Calculated properties

At the GGA-PBE level, Pb2TaSiGe4 (P-42m) shows an E_f of 0.47 eV per atom.
According to GGA-PBEsol, a neutral Ni vacancy in CoNiSi4 (R-3m) (24-atom cell) has a mean outward NN displacement Δr around the defect of -0.063 Å and a greatest distance moved by any host atom of 0.083 Å.
According to GGA-PBEsol, half-Heusler NiTiSi has an E_f of -0.82 eV per atom.
According to LDA, ordered AlAs0.75P0.25 (P-43m) (remark: doubtful: it includes the strain energy of another functional's geometry) has a ΔE_mix vs. F-43m AlP and F-43m AlAs of 4.625 meV atom⁻¹.
According to LDA, a 2D slab of PbO has an ionisation energy of 4.81 eV.
At the MACE-MPA-0 (machine-learned potential) level, InGaO3 (Cm) shows an E_f of -1.78 eV per atom.
According to SCAN, a 2D slab of Pb2SO has an ionisation energy of 4.36 eV.
According to PET-OMat-S+D3(BJ) (machine-learned potential), chlorine incorporated on the selenium sublattice (ClSe) (site 5 of 5) in Sn2TiSSe5 (P3m1) (1 out of 20) has a ΔE_sub of -0.96 eV.
At the r²SCAN+D3(BJ) level, a sheet of BiSbSe3 (R3m) (3 layers) (remark: doubtful) shows an E_vac − E_CBM of 5.08 eV.
At the RPBE level, Zn substituting for Ni in NiSi2 (Fm-3m) (12.5% Zn) shows a near-Fermi-level density of states (DOS, window half-width ≈ 0.4 eV) of 0.318 states/eV per atom.
At the PET-OMAD-S (machine-learned potential) level, ordered Sn0.8Ge0.2Se0.2Te0.8 (R3m) shows an E_f of -0.27 eV per atom.
At the r²SCAN level, neutral tantalum on the tungsten site (TaW) in AlW4Nb2Ta (P4/mmm) (32 atoms per supercell) shows a greatest distance moved by any host atom of 0.050 Å.
At the GGA-PBE level, the neutral antimony vacancy (VSb) (site 5 of 7) in ordered InP0.125Sb0.875 (P1) (32 atoms per supercell) shows a calculated E_LUMO − E_HOMO of 0.000 eV.
According to MACE-MPA-0+D3(BJ) (machine-learned potential), LuBiV2O8 (I-4) has a Hill-averaged shear modulus G_H of 53.69 GPa, a Young's modulus (Voigt–Reuss–Hill average) of 143.5 GPa, a highest Γ-point phonon frequency of the simulation cell of 808.2 cm⁻¹, a ΔE_mix vs. I41/a BiVO4 and I41/a LuVO4 of 10.76 meV atom⁻¹, a Hill-averaged Poisson ratio of 0.336 and a polycrystalline longitudinal elastic wave velocity v_l of 5.591 km s⁻¹.
At the AM05 level, a (110) film of LaCd (about 11 Å thick, with Hg for the outermost Cd) shows an electron work function of 1.95 eV.
According to PET-MAD-S 1.6+D3(BJ) (machine-learned potential), AgInW2O8 (P2/c) has a cell volume per atom of 12.4 Å3/atom. In experiments on it, the volume is 12.95 Å³/atom (diffraction).
At the LDA level, antimony incorporated on the tin sublattice (SbSn) in ordered Sn0.5Ge0.5S2 (P3m1) (1 out of 4) (remark: doubtful: it includes the strain energy of another functional's geometry) shows a ΔE_sub of 0.81 eV.
According to LDA, SnZnN2(11-20) (P3m1) (6.8 Å slab) has a calculated direct band gap of 0.202 eV.
At the PET-MAD-S 1.6 (machine-learned potential) level, cubic SrF2 (Fm-3m) shows a cell volume per atom of 16.2 Å3/atom. Measurements on it find a volume of 16.26 Å³/atom (diffraction).
At the r²SCAN level, wurtzite Si0.5Ge0.5(11-20) (3.9 Å thick hydrogen-passivated film) shows a calculated direct band gap of 3.531 eV.
According to PET-MAD-S 1.6 (machine-learned potential), Ag2GeS3(010) (Cmc2_1) (6.9 Å slab) has a surface formation energy of 0.24 J/m2.
At the PBE+D3(BJ) level, tin incorporated on the gallium sublattice (SnGa) (site 2 of 4) in ordered GaSe0.75S0.25 (P3m1) (1 out of 16) shows a ΔE_sub of 1.52 eV.
According to PBE+D3(BJ), a 2D slab of ordered GaTe0.5S0.5 (remark: doubtful) has an ionisation energy of 5.32 eV.
At the SevenNet-l3i5 (machine-learned potential) level, CrNb2CN2 (Immm) shows a cell volume per atom of 10.4 Å3/atom.
At the GGA-PBE level, ZrGeSb(100) (P4/nmm) (9.5 Å slab) (remark: doubtful) shows a near-Fermi-level density of states (DOS, window half-width ≈ 0.2 eV) of 0.571 states/eV per atom.
According to GGA-PBE, Hf2MgN3I(110) (P4/mmm) (4.5 Å slab) has a surface formation energy of 0.40 J/m2.
According to GGA-PBEsol, a 2D slab of ZrSnTeSSe2 has an a-axis lattice constant of 3.695 Å, a b-axis lattice constant of 6.732 Å, a mean nearest-neighbour distance of 2.648 Å, a vertical distance between the top and bottom atoms of 3.542 Å and an average bond length from Zr to its 6 closest atoms of 2.733 Å.
According to GGA-PBEsol, ordered Zr0.5Hf0.5Se2(100) (I-4m2) (10.5 Å slab) has a calculated direct band gap of 0.729 eV.
At the GGA-PBEsol level, NiRu(10-10) (R-3m) (4.5 Å slab) shows a near-Fermi-level density of states (DOS, window half-width ≈ 0.2 eV) of 1.921 states/eV per atom.
At the LDA level, neutral manganese on the phosphorus site (MnP) in NiMnP2S6 (C2) (30 atoms per supercell) shows a calculated E_LUMO − E_HOMO of 0.000 eV.
According to AM05, a thin film exposing the (11-20) face of ordered Hf0.5Zr0.5 (roughly 10 angstroms thick) has an electron work function of 2.58 eV.
According to GGA-PBEsol, CuNiCo(100) (C2/m) (12.2 Å slab) has a near-Fermi-level density of states (DOS, window half-width ≈ 0.2 eV) of 1.110 states/eV per atom, an electron spin polarization in an energy window around E_F of -68.81 % and a largest local magnetic moment (spin contribution) of 1.825 μ_B.